DFT results

crystal; space group; functional; cell volume per atom [Å3/atom]; expt.
Er2Au2Sn; P42/mnm; r2SCAN; 23; volume = 22.39 Å³/atom (diffraction)
AgGaGeSe4; I-4; r2SCAN+rVV10; 25; -
Sc13Os3Te8; P-4n2, no. 118; r2SCAN+rVV10; 24; -
Sc4MgP4S; I4/mmm, no. 139; r2SCAN; 19; -
Al2VS4; R-3m, no. 166; r2SCAN+rVV10; 20; -
MgBe2S3; I-4m2, no. 119; HSE06; 17; -
La6YCd; R32; r2SCAN; 34; -
YHfTaB6; P6mm, no. 183; r2SCAN; 10; -
PdPt4S5; P42/m, no. 84; r2SCAN; 19; -
In2MoS2; P63/mmc; vdW-DF-cx; 21; -
Co8Ni; I4/mmm, no. 139; r2SCAN; 11; -
AgMgBeAlTe4; Pc, no. 7; HSE06; 29; -